Computed values

GGA-PBEsol gives hexagonal TaP (tantalum phosphide) (space group P6̄m2) (remark: without LO-TO splitting) a top zone-centre optical mode of 368 cm⁻¹. Measurements on TaP (non-centrosymmetric body-centred tetragonal (NbAs type), I41md) find a highest zone-centre phonon of 410.9 cm⁻¹ (single crystal, 300 K, polarized micro-Raman).
GGA-PBEsol predicts that ScInN2 (space group Cmmm) has an atomic volume of 12 Å3/atom.
r²SCAN predicts that GaP (gallium phosphide) has an atomic volume of 20 Å3/atom. Measurements on it find a volume of 20.24 Å³/atom (diffraction).
GGA-PBE gives rhombohedral B₄Ga₃InO₁₂ (space group R32) (-2.4% biaxial strain in the (0001) plane) an a-axis length of 9.293 Å, a lattice parameter c of 7.618 Å, a density of 4.890 g/cm3, a mean nearest-neighbour (NN) spacing of 1.501 Å, a minimum first-shell distance around O of 1.357 Å and a maximum first-shell O–neighbour separation r_max of 1.379 Å.